Computed values

barium tin fluoride Ba₃SnF₂ (space group Cmcm, #63), at 1 GPa by GW (G₀W₀@PBEsol) => optical absorption threshold at 10 per micron 1.574 eV, optical reflectivity at a wavelength of 589 nm 38.76 %, RI at 589 nm 3.240, optical constant k at λ = 589 nm 1.785, RI at 193 nm 0.768, optical constant k at λ = 193 nm 1.047
iron selenide FeSe₄ (space group C2/m, #12) by optB86b-vdW (remark: doubtful: it includes the strain energy of another functional's geometry) => formation enthalpy -0.15 eV atom⁻¹
niobium phosphide NbP (space group Pnma, #62) by r2SCAN meta-GGA => θD from the mean sound velocity 520.7 K
intermetallic Ni₂AuSn₄ (space group R-3m, #166), +2.4% biaxial strain in the (11-20) plane by PET-MAD-S 1.6 (machine-learned potential) => average volume per atom 20.2 Å³ per atom
InCuFe2S4 (space group I-42m), +0.75% biaxial strain in the (001) plane by DFT (PBEsol) => a-axis length 5.364 Å, c-axis lattice parameter 10.46 Å, calculated density 4.615 g/cm^3, average nearest-neighbour interatomic distance 2.273 Å, minimum first-shell distance around Cu 2.267 Å, d_max from Cu to its first coordination shell 2.267 Å
As₅P₃ (space group P1, #1), P1 order with 75% unlike pairs by MS2 => theoretical bandgap 0.20 eV
intermetallic NiPt (space group Pmma, #51) by r2SCAN meta-GGA => magnetic moment 0.67 μ_B/atom [measured: Ni0.5Pt0.5 (alloy, Fm-3m): saturation moment per atom = 0.22 μB (average moment per atom)]
Lu4SiSe3 (space group I4/mmm) by HSE06 hybrid DFT => density of electronic states g(E) within roughly 0.2 eV on either side of the Fermi level 0.255 states/eV per atom
Ti2Nb3Ru5 (space group P4/mmm), +4.5% shear strain between [001] and [110] by PET-MAD-S 1.6 (machine-learned potential) => ΔE vs. the undeformed cell 6.754 meV atom⁻¹, shear stress 3.104 GPa
lead cadmium sulfide Pb₄CdS₅ (space group R-3m, #166) by PET-MAD-S 1.6 (machine-learned potential) => formation enthalpy -0.71 eV atom⁻¹
intermetallic Fe₄Pd₃Ni (space group I4/mmm, #139), +1.6% biaxial strain in the (001) plane by EAM (force field) => average volume per atom 13.0 Å³ per atom
α-oxygen (O), started as C2/c by HSE06+D3 => theoretical bandgap 4.66 eV
PdP2 (space group Pa-3) by PET-MAD-S 1.6 (machine-learned potential) => polycrystalline longitudinal elastic wave velocity vl 6.404 km s⁻¹, vt (polycrystal) 3.502 km s⁻¹, θD from the mean sound velocity 463.4 K
Ga₂CuLiSe₂S₂ (space group C2, #5) by DFT (PBEsol) => hole effective mass mh* harmonically averaged over directions 0.407 mₑ
CoNiCu6 (space group Cmmm) by EAM (force field) => average volume per atom 12.1 Å³ per atom
intermetallic Mn₂AlPt (space group P4/mmm, #123) by DFT (PBEsol) (remark: not the ground state) => K0 182 GPa
LiZrPtGa (space group F-43m) by RPA@r2SCAN => formation enthalpy -0.88 eV atom⁻¹
Ga3Al3N5P (space group Pmm2), -1.5% uniaxial strain along [010] by r2SCAN meta-GGA => ΔE vs. the undeformed cell 2.116 meV atom⁻¹, stress along the uniaxial loading direction (positive for tension) -3.648 GPa
Hf5Zn3 (space group P4/mmm) by PET-OMat-S (machine-learned potential) => formation enthalpy -0.19 eV atom⁻¹
intermetallic FePt₃ (space group P4/mmm, #123) by OFR2 => magnetic moment 0.00 μ_B/atom [measured: Fe0.25Pt0.75 (alloy, Fm-3m): saturation moment per atom = 0.94 μB (4.2 K, magnetization)]
As2Se5 (space group C2/m), on the lattice of As2Te5 by TM => density of electronic states g(E) within roughly 0.2 eV on either side of the Fermi level 0.322 states/eV per atom
Cd2SbPO6 (space group Cmcm) by BEEF-vdW (remark: doubtful: it includes the strain energy of another functional's geometry) => formation enthalpy -1.66 eV atom⁻¹
V (space group Pm-3n) by HSE12s => density of electronic states g(E) within roughly 0.2 eV on either side of the Fermi level 0.459 states/eV per atom
tungsten vanadium chromium nitride W₃VCrN₅ (space group R3m, #160), at 3 GPa by r2SCAN meta-GGA (remark: not the ground state) => theoretical bandgap 0.00 eV